Simulation summary

1. cubic Ag2O in #224: CHGNet 0.3.0 (machine-learned potential) frequency of the lowest Γ-point optical mode (negative values denote imaginary frequencies) -30.42 cm-1
2. MgZn2O3 in #44, +1.2% [001] uniaxial strain: rigid-ion Morse (force field) volume 11.8 Å³ per atom
3. CoPtSn4 in #123: MACE-MPA-0 (machine-learned potential) frequency of the lowest Γ-point optical mode (negative values denote imaginary frequencies) 66.51 cm-1
4. WC-type NbN: MS2 average DOS within approximately ±0.2 eV of the Fermi level 0.087 states/eV per atom
5. Si2CGe in #156, (10-10) plane strained biaxially by +1%: DFT-LDA volume 14.8 Å³ per atom
6. BiPS4 in #82: DFT-LDA bulk modulus B0 37 GPa
7. lonsdaleite Ge: PET-OMat-S (machine-learned potential) volume 24.0 Å³ per atom [lab value: Ge (Fd-3m): volume = 22.64 Å³/atom (298 K, diffraction)]
8. rhombohedral FeF3, (0001) plane strained biaxially by +3%: DFT-LDA (remark: doubtful: it relaxed to a cell whose proportions differ from the given one's by over 8%) volume 12.9 Å³ per atom [lab value: unstrained FeF3 (R-3c): volume = 12.98 Å³/atom (diffraction)]
9. Mg2SSe in P3m1: GW (G0W0@PBE) calculated energy gap 4.33 eV
10. TiCrC2 in P4/mmm: PET-OMat-S (machine-learned potential) frequency of the lowest Γ-point optical mode (negative values denote imaginary frequencies) 188.1 cm-1
11. Pr2O3 in P-3m1, -0.5% uniaxial strain along [0001]: DFT (PBEsol) volume 14.5 Å³ per atom [lab value: unstrained Pr2O3 (P321): volume = 15.40 Å³/atom (diffraction)]
12. Hf3V2N5 in #166, (0001) plane strained biaxially by +2%: DFT (PBEsol) lattice parameter a 3.161 Å, unit-cell parameter c 36.25 Å, crystallographic density Dx 11.23 g cm⁻³, mean NN distance 2.169 Å, minimum first-shell coordination distance d_min of N 2.129 Å, maximum distance from N to its first-shell neighbors 2.267 Å
13. ordered Sc0.5Al0.5N in #160, cell parameters taken from GaAlN2: PET-OMat-S (machine-learned potential) (remark: without LO-TO splitting) top zone-centre optical mode 799 cm-1
14. Ruddlesden-Popper Ba3Zr2S7 in #139: DFT (PBE) CBM effective mass 0.24 m0
15. TiNb2CN2 in #107: MACE-MPA-0 (machine-learned potential) bulk modulus B0 288 GPa
16. α-LiH2N in I-4, +2.25% shear strain between [001] and [110]: PBE0@PBE calculated minimum direct energy gap 5.787 eV